First-principles data

| Formula | Symmetry | System | measured | Method | Remark | net magnetic moment μ [μ_B/atom] |
|---|---|---|---|---|---|---|
| MnCa2O3F | P4/nmm, tetragonal | - | - | PBE+U | - | 0.57 |
| NiFe2Co | Pmm2, orthorhombic | cell parameters taken from CoPd2Ni | - | r2SCAN | - | 2.14 |
| infinite-layer FeCaO2 | P4/mmm, tetragonal | - | - | PW91+U | - | 1.00 |
| ZnCd2MnO4 | P3m1, trigonal | cell parameters taken from MgCd2ZnO4 | - | PW91 | - | 0.60 |
| Y2GdN3 | P-3m1, trigonal | - | - | LDA | - | 1.17 |
| Ni2PtFe | P3m1, trigonal | - | - | PW91 | - | 1.09 |
| VLi5O4 | Pmn21, orthorhombic | - | - | r2SCAN | - | 0.00 |
| B1 NdTe | - | - | - | LDA | - | 1.96 |
| alpha-VSO5 | P4/n | spins alternating (100) planes | - | PBE+U | - | 0.00 |
| Co2RhRu | Cmmm, orthorhombic | under biaxial strain of +1.6% in the (001) plane | - | RPBE | - | 0.57 |
| MnGaAlS4 | - | sheet, +1.5% uniaxial strain in its plane, at right angles to a shortest lattice vector | - | PBEsol | - | 0.64 |
| VHfO4 | P-4m2, tetragonal | - | - | LDA+U | - | 0.17 |
| VCeO3 | Pm-3m, cubic | - | - | LDA | doubtful | 0.25 |
| Hf3Co3GeSi2 | P-62m | - | - | WC | doubtful | 0.05 |
| Sr3VMnO8 | R3m | +3% biaxial strain in the (0001) plane | - | TPSS | - | 0.15 |
| Ca2RuMnO6 | P21/c | - | - | PBE+U | - | 0.11 |
| Sn3Co7Pd2 | P3m1, trigonal | - | - | rSCAN | - | 0.87 |
| Co3Fe | Cmmm, orthorhombic | under biaxial strain of +1.2% in the (001) plane | - | revTPSS | - | 1.89 |
| VBaCsF7 | Cmcm, orthorhombic | - | - | PBE+U | - | 0.10 |
| gamma′-Co4N | - | ferromagnetic order | - | PBEsol | - | 1.26 |
| PbFe2O4 | Cc | +0.75% shear strain between [010] and [001] | - | PBE | - | 0.00 |
| FeMn2O3 | P2/m, monoclinic | ε_biax = -2.25% in the (001) plane, all other strains zero | - | PBE | - | 2.14 |
| SnRuSr2O6 | P4/mbm, tetragonal | - | - | PBE | - | 0.17 |
| hcp Er | - | - | saturation moment per atom 9.1 μB (low-temperature saturation magnetization) | PBEsol | - | 2.25 |